Calculated properties

At the r²SCAN-L level, LaSc2O4I (space group P4/mmm) shows a volume per atom of 17.1 Å³ per atom. At the r2SCAN level, K3Ag2AuF6 (space group C2/m) shows a mean electronic dielectric constant ε_∞ of 2.542 and a direction-averaged n(0) of 1.594. According to r2SCAN, La2Mn2O3S2 (space group I4/mmm) has a net spin moment of 0.00 Bohr magnetons per atom. At the SCAN level, ordered Mg0.75Zn0.25Te (space group Cm) (remark: doubtful: it includes the strain energy of another functional's geometry) shows a ΔE_f of -0.84 eV per atom. At the r²SCAN+SOC level, Y6InSnC2 (space group Fm-3m) shows a DOS within ~0.2 eV of E_F of 0.295 states/eV per atom. Experiment gives unstrained CsCdCl3 (P63/mmc) an optical gap of 4.75 eV (optical absorption). At the PBEsol level, cubic CsCdCl3 (+3% (001) biaxial strain) shows a calculated minimum vertical band gap of 2.078 eV. At the r²SCAN+D3(BJ)-ATM level, BeCdZn2Se4 (space group R3m) shows a calculated electronic band gap of 1.61 eV. At the HSE06 level, RbCl2F (space group P4/mmm) (uniaxial [100] strain of -0.5%) (remark: without LO-TO splitting) shows a highest Γ-point phonon frequency of 497 cm⁻¹. According to SG4, V2MoCu (space group Fm-3m) (remark: without LO-TO splitting) has a highest Γ-point phonon frequency of 260 cm⁻¹. According to PET-MAD-S 1.6 (machine-learned potential), KGaSe2 (space group I-42d) has a C44 of 15.01 GPa, a VRH Poisson's ratio of 0.339, a v_L (polycrystal) of 3.267 km s⁻¹, a polycrystalline transverse sound velocity of 1.612 km s⁻¹ and a θ_D from elastic constants of 175.6 K. At the PET-OMat-S (machine-learned potential) level, LaRhGa (space group Amm2) shows an incompressibility of 78 GPa. At the LDA level, SrOBr (space group C2/m) (at 1.5 GPa) shows a volume per atom of 19.8 Å³ per atom.